First-principles data

compound; space group; system; observed; functional; result
tetragonal perovskite barium titanate; -; +1% equibiaxial strain in (100), other strain components zero; unstrained BaTiO3 (tetragonal, P4mm): smallest direct gap = 3.05 eV (single crystal, 298 K, from k^2 extrapolation, optical absorption edge); PBEsol; calculated Eg^dir 2.257 eV
Mg2ZnO3; P3m1; -; -; PET-OMat-S (machine-learned potential); average volume per atom 12.3 Å3/atom
trigonal ordered CdSe0.5Te0.5; No. 156; -; -; PET-OMat-S (machine-learned potential); average volume per atom 33.1 Å3/atom
orthorhombic ordered Sr1.5Ca1.5AuZn0.5Hg0.5; No. 38; +2.4% equibiaxial strain in (001), other strain components zero; -; PET-OMAD-S (machine-learned potential); "strain energy per atom 7.571 meV per atom; mean in-plane normal stress in the tension-positive convention 1.605 GPa"
CdI2-type hafnium diselenide; -; under biaxial strain of -1.5% in the (0001) plane; unstrained HfSe2 (P-3m1): band gap = 1.1 eV; r²SCAN+rVV10; calculated energy gap 0.58 eV
PtPdAu2; P2/m; +1% uniaxial strain along [001]; -; PBE; "DOS within ~0.2 eV of EF 0.655 states/eV per atom; mean Fermi velocity ⟨vF⟩ 4.858 10⁵ m/s; strain energy per atom 0.788 meV per atom; uniaxial normal stress (compression negative) 1.323 GPa"
half-Heusler PtHfGe; -; -; -; LDA (VWN); hole effective mass (harmonic mean over directions) 0.314 m0
hcp ruthenium; -; under biaxial strain of +0.75% in the (0001) plane; unstrained Ru (P63/mmc): volume = 13.57 Å³/atom (diffraction); PET-MAD-S 1.6 (machine-learned potential); average volume per atom 13.7 Å3/atom
NbWTi2O8; Pm; +3.6% biaxial strain in the (100) plane, other dimensions held; -; PBEsol; "mean NN distance 1.983 angstrom; shortest bond length from O to its first coordination sphere 1.917 angstrom; longest O–neighbour distance in the first coordination sphere 2.162 angstrom"
orthorhombic titanium platinum silicide TiPtSi2; No. 31; under biaxial strain of +1.5% in the (001) plane; -; PBEsol; DOS within ~0.2 eV of EF 0.451 states/eV per atom
Ga6AlP3As4; R3m; -; -; PBEsol; ΔHf -0.36 eV/atom
Al4GaP4Sb; Cm; -4.5% biaxial strain in the (001) plane, other dimensions held; -; PET-OMAD-S (machine-learned potential); "strain energy per atom 50.28 meV per atom; mean in-plane normal stress in the tension-positive convention -9.031 GPa"